Simulation summary

RPBE gives B6O [R-3m] a volume of 7.5 Å³/atom. In experiments on it, the volume is 7.37 Å³/atom (diffraction).
optB88-vdW gives chalcopyrite CuGaTe2 [#122] a stiffness matrix element C33 of 67.4 GPa, a stiffness matrix element C44 of 31.6 GPa and a stiffness matrix element C66 of 32.3 GPa.
AM05 predicts that FeSi2 [#64] has a Fe spin moment of 0.00 μ_B.
PBE predicts that BaB6 [#221] has a formation energy from the elements of -0.43 eV atom⁻¹. In the lab, BaB6 (Pm-3m) shows a formation enthalpy of -79.6 kcal/mol (298 K).
optB86b-vdW predicts that full-Heusler Co2FeSi has an a of 5.590 Å. Experimentally, it has a = 5.64 Å (Heusler).
r2SCAN+U gives NaMnF3 [Pnma] a formation energy from the elements of -2.97 eV atom⁻¹.
PBE+D3 gives HfAg [P4/nmm] a volume of 19.0 Å³/atom.
LDA gives ZrSiS [P4/nmm] a formation energy from the elements of -1.38 eV atom⁻¹.
LAK predicts that PbBiO2Cl [#63] has a theoretical bandgap energy of 2.76 eV. Experimentally, PbBiO2Cl (Cmcm) has an optical gap of 2.45 eV (at an unstated temperature, by diffuse reflectance, on a powder).
optB88-vdW gives delafossite LaCuO2 [R-3m] an a of 3.849 Å and a length of lattice vector c of 17.048 Å. Measurements on it find a = 3.833, c = 17.092 Å (delafossite).
TASK predicts that KY(TeO3)2 [#62] (single point on the r2SCAN geometry) has a theoretical bandgap energy of 4.18 eV.
HSE06+D3 predicts that Fe2TiO4 [#74] (remark: D3 may have made this false) has a volume of 10.8 Å³/atom. In experiments on Fe2TiO4 (Fd-3m), the volume is 11.14 Å³/atom (diffraction).
RPBE gives Fe2P-type Pt2Ge a formation energy from the elements of -0.34 eV atom⁻¹.
PET-OMATPES (a learned potential that was trained on r2SCAN), at its own relaxed structure and not DFT's predicts that ZrIrSn [P-62c] has a volume of 19.3 Å³/atom. In the lab, ZrIrSn (P-62m) shows a volume of 18.88 Å³/atom (diffraction).
PBE0 gives Bi2Mo3O12 [P21/c] (on the r2SCAN structure) a theoretical lowest direct bandgap of 4.43 eV. Experiment gives it a band gap of 2.88 eV.
revTPSS predicts that L21 Ru2MnGa (remark: in its own antiferromagnetic order) has a magnetic moment of 0.00 μB/atom.
rev-vdW-DF2 gives Pb5Ge3O11 [#143] an a of 10.295 Å and a length of lattice vector c of 10.760 Å. Experimentally, it has a = 10.19, c = 10.624 Å (diffraction).
r2SCAN gives CsCl-type TlBr a formation energy from the elements of -0.98 eV atom⁻¹. In the lab, it shows a formation enthalpy of -173.2 kJ/mol (298.15 K).
AM05 gives α-Fe2O3 a volume of 9.6 Å³/atom. Experimentally, Fe2O3 (R-3c) has a volume of 10.06 Å³/atom (diffraction).
revPBE+D3 predicts that fluorite CdF2 [Fm-3m] has a theoretical lowest direct bandgap of 3.65 eV. Experiment gives it a smallest direct gap of 8.4 eV.
vdW-DF2 gives Ni2NbAl [Fm-3m] an a of 6.106 Å. Experimentally, Ni2NbAl (Fm-3m) has a = 5.969 Å (experimental value quoted from Waki et al.).
vdW-DF-cx predicts that tetragonal CsPb2Br5 [#140] has a formation energy from the elements of -1.19 eV atom⁻¹.
vdW-DF-cx gives tetragonal Ni3P a formation energy from the elements of -0.47 eV atom⁻¹. Experimentally, it has a formation enthalpy of -210 kJ/mol (298 K, thermochemical tables).
r2SCAN+D3 predicts that szomolnokite (FeSO4·H2O) [C2/c] (remark: D3 may have made this false) has a Fe spin moment of 3.41 μ_B.